* Sb2S3 (C2/m), sheet, 1 layer: PET-OMat-S+D3(BJ) (machine-learned potential) cleaving energy 0.3 J/m2
* diplatinum silicide (P-62m, hexagonal): AM05 average volume per atom 14 A^3/atom; vs experiment: Pt2Si (I4/mmm): volume 15.49 Å³/atom (diffraction)
* InAlO3 (R3c): HSE06@PBE computed band-gap energy 4.1 eV
* AlIn3Ga4Sb8 (Cm): PBE+D3(BJ) E_form 0.0 eV/atom
* CaH2O2 (P-3m1, trigonal), 2D slab, 4 monolayers: r²SCAN+D3(BJ) ionization potential (IP) 5.1 eV
* SnHfS4 (P-3m1, trigonal), In replacing Sn, on 1 of 4 sublattice sites: PBE+D3(BJ) energy of substitution 0.8 eV
* AlN (F-43m), (110) surface, 9.3 Å film: DFT-PBEsol electron affinity 3.2 eV; vs experiment: AlN (wurtzite, P63mc): electron affinity 1.9 eV (298 K)
* In4Ga4S3Se5 (Pm): PET-OMAD-S+D3(BJ) (machine-learned potential) bulk modulus B_0 36 GPa
* Sr2CeSnO6 (P4/mmm): DFT-r2SCAN computed band-gap energy 2.7 eV
* HfZrSi2 (P2_1/m, monoclinic), Ge replacing Si (next to 3 Hf, 2 Si and 4 Zr), on 1 of 16 sublattice sites: DFT-PBEsol lattice parameter a 5.247 Å, b 3.770 Å, unit cell dimension c 6.892 Å, average distance from the dopant site to its 9 nearest neighbors 2.715 Å, ΔV/V (per-atom volumes) 0.382 %
* MgCuAg (Imma): PET-OMat-S (machine-learned potential) average volume per atom 17 A^3/atom
* WHfO5 (Pm, monoclinic), neutral W self-interstitial, 28-atom supercell, referenced to the pure elements: DFT-PBEsol formation energy 1.9 eV
* VZrHfSe6 (P3m1, trigonal), 2D slab, 1 monolayer: DFT (LDA) (remark: doubtful) E_vac − E_F 5.8 eV
* CaF2-type nickel disilicide: DFT-PBE lattice parameter a 5.443 Å, density 4.731 g/cc, ⟨d_NN⟩ 2.357 Å, shortest interatomic distance 2.357 Å; vs experiment: a = 5.406 Å (cubic Fm-3m, diffraction), density 4.89 g/cm³ (cubic)
* GaIn2As2Sb (P3m1, trigonal), Mg replacing Ga, on 1 of 4 sublattice sites: DFT (LDA) N(E) within ~0.4 eV of E_F 0.129 states/eV per atom
* zirconium monotelluride (P-6m2, hexagonal), (11-20) slab, 11.4 Å thick film: DFT-PBE surface energy per unit area 1.0 J/m2